First-principles data

According to PBEsol, MnCoSn2 in Fm-3m, no. 225 (biaxially strained by -1.6% in the (111) plane) (remark: not the ground state; doubtful) has a strain energy per atom of -7.516 meV atom⁻¹.

According to PBEsol, shandite-type Pd3Pb2S2 (uniaxially strained by -2% along [11-20]) has a volume per atom of 20.0 Å3/atom.

According to PBEsol, orthorhombic CaCl2 in Pnnm (-2% biaxial strain in the (100) plane) has a strain energy per atom of 2.896 meV atom⁻¹ and an average of the two in-plane principal stresses (tension taken as positive) of -0.790 GPa.

At the SevenNet-0 (machine-learned potential) level, Sr2ZrPbO6 in I4/m, no. 87 shows a heat of formation of -2.49 eV per atom.

At the PET-OMAD-S (machine-learned potential) level, ZrMo3C2N2 in P-3m1 shows a second-order elastic constant C44 of 184.6 GPa, a Voigt-Reuss-Hill Poisson ratio ν_VRH of 0.270, a longitudinal sound velocity v_l (polycrystalline) of 7.808 km s⁻¹, a transverse sound velocity v_t of the polycrystalline aggregate of 4.381 km s⁻¹ and a θ_D^el of 659.3 K.

According to PBE+D3, Hg2STe in P3m1, no. 156 (remark: doubtful: it includes the strain energy of another functional's geometry) has a heat of formation of -0.08 eV per atom.

According to GFN1-xTB (tight binding), wurtzite indium(III) phosphide in P63mc, no. 186 has a volume per atom of 26.7 Å3/atom. In experiments on InP (F-43m), the volume is 25.03 Å³/atom (diffraction).

At the LDA level, α-VSO5 (without spin polarization) (remark: doubtful: it includes the strain energy of another functional's geometry) shows an energy relative to the ferromagnetically initialized configuration of 305.5 meV per V atom.

According to PBEsol, Na2AgBiSb2 in P-4m2, no. 115 has a heat of formation of -0.14 eV per atom.

According to PBE, Sr2HfTiO6 in Pmm2 has a volume per atom of 13.5 Å3/atom.

According to PBE+D3(BJ), Ga5Al3Se8 in P3m1, no. 156 (biaxially strained by -2% in the (0001) plane) has a lowest optical phonon frequency at Γ (imaginary shown as negative) of 13.27 1/cm, an orientationally averaged electronic relative permittivity ε_r,∞ of 7.419 and a polarization-averaged long-wavelength refractive index of 2.724.

At the PET-OMat-S (machine-learned potential) level, Ir3PdGeSi3 in Pm, no. 6 shows a bulk modulus B_0 of 183 GPa.